{"formula": "C6H14N2", "sg": "P21/c, #14", "case": "+1.5% (001) biaxial strain", "expt.": "unstrained C6H14N2 (P21/c): volume 8.18 Å³/atom (220 K, diffraction)", "xc": "rVV10", "V/N [Å³/atom]": 7.6}
{"formula": "Ru2Al3 intermetallic", "sg": "I4/mmm, #139", "xc": "GGA-PBEsol", "V/N [Å³/atom]": 13.5}
{"formula": "Ag4Al3", "sg": "I4mm", "case": "+2.4% biaxial strain in the (001) plane", "xc": "GGA-PBEsol", "V/N [Å³/atom]": 16.5}
{"formula": "sodium silver hafnium telluride NaAg3HfTe4", "sg": "P-43m, #215", "xc": "GGA-PBEsol", "V/N [Å³/atom]": 31.2}
{"formula": "U2Ta", "sg": "I4/mmm", "xc": "r²SCAN", "V/N [Å³/atom]": 19.7}
{"formula": "Ag2Se3", "sg": "R-3m", "xc": "r2SCAN+D3(BJ)", "V/N [Å³/atom]": 20.3}
{"formula": "gold strontium arsenide Au4SrAs2", "sg": "R-3m, #166", "xc": "mBEEF", "V/N [Å³/atom]": 20.9}
{"formula": "Hf4RuAg3 intermetallic", "sg": "P4/mmm, #123", "xc": "vdW-DF2", "V/N [Å³/atom]": 20.5}